compound; symmetry; case; theory; remark; result; measured
Ag4SrAs2; R-3m; -; AM05; -; heat of formation -0.32 eV/atom; -
CsPbBiBr6; P312; on the lattice of CsPbBiCl6; DFT-PBEsol; -; "lowest ω_opt(Γ) (< 0 if imaginary) -25.01 cm⁻¹; relative permittivity ε_r (electronic contribution, averaged over directions) 4.000; long-wavelength index of refraction (isotropic average) 2.000; n_e − n_o -0.135"; -
Ga6P2AsSb3; P3m1; uniaxial strain ε = +1.2% along [0001]; DFT-PBEsol; -; "elastic strain energy 1.287 meV/atom; σ (uniaxial, tension positive) 1.392 GPa"; -
YLiSe2; P-3m1; -; DFT-PBEsol; -; heat of formation -1.69 eV/atom; -
CuAlSn2O6; R3; -; DFT (LDA); -; density of states N(E) averaged over approximately E_F ± 0.2 eV 0.717 states/eV per atom; -
RbK3Br4F4; Amm2; -; DFT-HSE06; -; "longitudinal acoustic velocity (polycrystalline average) 2.960 km s⁻¹; shear sound speed (polycrystalline) 1.386 km s⁻¹; Debye temperature from elastic wave velocities 157.8 K"; -
ScGaAl2O6; R3m; -; DFT-PBEsol; -; bulk elastic modulus 207 GPa; -
Al2InP3; P6322; -2.4% biaxial strain in the (10-10) plane; GFN1-xTB (tight binding); -; "elastic strain energy 6.581 meV/atom; average in-plane stress (tensile positive) -2.393 GPa"; -
ZnHg2S3; Cc; -; DFT-PBEsol; without LO-TO splitting; highest optical phonon frequency at Γ 308 cm⁻¹; -
RbLiWO4; I-4; -; AM05; -; mean atomic volume 19.0 Å³/atom; -
La4CuAu2Ge; Pmm2; -; DFT-PBEsol; -; "longitudinal acoustic velocity (polycrystalline average) 3.134 km s⁻¹; shear sound speed (polycrystalline) 1.319 km s⁻¹; Debye temperature from elastic wave velocities 150.1 K"; -
PNbO4; Cmcm; -; DFT-HSE06; -; calculated E_gap 3.28 eV; -
V3Ag4; P6/mmm; -; DFT-PBEsol; -; electron-phonon resistivity at 300 K 42.3 μΩ·cm; -
Hg4Se3Te; R3m; (11-20)-plane biaxial strain: +2.4%; DFT-r2SCAN; -; lowest ω_opt(Γ) (< 0 if imaginary) 17.77 cm⁻¹; -
LiAuMoSe4; I-4; -; DFT-HSE06; -; calculated smallest direct gap 0.567 eV; -
ScGaAl2N4; P-42m; uniaxial strain ε = -4.5% along [001]; DFT-r2SCAN; -; "unit-cell parameter a 4.597 Å; c 4.366 Å; density 4.044 g/cm³; average nearest-neighbor distance 1.934 Å; minimum first-shell coordination distance d_min of Ga 1.969 Å; longest Ga–neighbour distance in the first coordination sphere 1.969 Å"; -
CaHfIrAl; F-43m; -; HSE03; -; electron effective mass m* 0.83 m_0; -
Mg6SeSTe4; C2/m; -; DFT-r2SCAN; doubtful; electron effective mass m* 0.26 m_0; -
GaGe3C3N; Pm; on the lattice of GaSi3C3N; DFT-PBEsol; -; "lowest ω_opt(Γ) (< 0 if imaginary) 138.9 cm⁻¹; relative permittivity ε_r (electronic contribution, averaged over directions) 6.953; long-wavelength index of refraction (isotropic average) 2.637"; -
carbon dioxide (CO2); Ibam; -; DFT-HSE06; -; calculated smallest direct gap 8.547 eV; -
Pb2Hg2SeTe3; R-3m; -; MACE-MPA-0 (machine-learned potential); -; "single-crystal elastic constant C11 49.23 GPa; single-crystal elastic constant C12 42.50 GPa; single-crystal elastic constant C13 33.55 GPa; single-crystal elastic constant C33 59.66 GPa; single-crystal elastic constant C44 3.37 GPa"; -
Y2S2Te; Immm; -; PET-OMat-S (machine-learned potential); -; ω_max(Γ) of the simulation cell 305.5 cm⁻¹; -
BiSO; I4/mmm; -; DFT (LDA); -; calculated E_gap 0.00 eV; -
RbCuZnSe2; Cmme; -; PET-MAD-S 1.6 (machine-learned potential); -; mean atomic volume 25.9 Å³/atom; -
Ti2CuPd5; I4/mmm; -; DFT-PBEsol; -; magnetization M 0.11 μ_B/atom; -
cassiterite (tin(IV) oxide); -; (100)-plane biaxial strain: +1%; DFT-r2SCAN; -; mean atomic volume 12.2 Å³/atom; unstrained SnO2 (P42/mnm): volume 11.91 Å³/atom (diffraction)
Al2Se5; I4/m; (001)-plane biaxial strain: -1%; DFT-r2SCAN; -; "elastic strain energy 0.675 meV/atom; average in-plane stress (tensile positive) -0.441 GPa"; -
Na2PbBr4; Cmmm; -; rev-vdW-DF2; -; calculated E_gap 3.16 eV; -
Mo4ZnC2P; P-6m2; lattice parameters set to Nb4ZnC2P values; DFT-PBEsol; -; density of states N(E) averaged over approximately E_F ± 0.2 eV 0.516 states/eV per atom; -
La2Y2GePTe2; P2/m; -; r2SCAN+D3(BJ)+SOC; -; density of states N(E) averaged over approximately E_F ± 0.4 eV 0.294 states/eV per atom; -
NbTa2; Fd-3m; -; DFT-HSE06; -; "density of states N(E) averaged over approximately E_F ± 0.2 eV 1.135 states/eV per atom; G_H 39.32 GPa; Young's modulus (Voigt–Reuss–Hill average) 110.6 GPa; single-crystal elastic constant C11 263.6 GPa; single-crystal elastic constant C12 164.8 GPa; single-crystal elastic constant C44 33.72 GPa"; -
tetragonal Fe2B; I4/mcm; -; HSE03; -; calculated E_gap 0.00 eV; band gap 0 eV (a metal, no gap)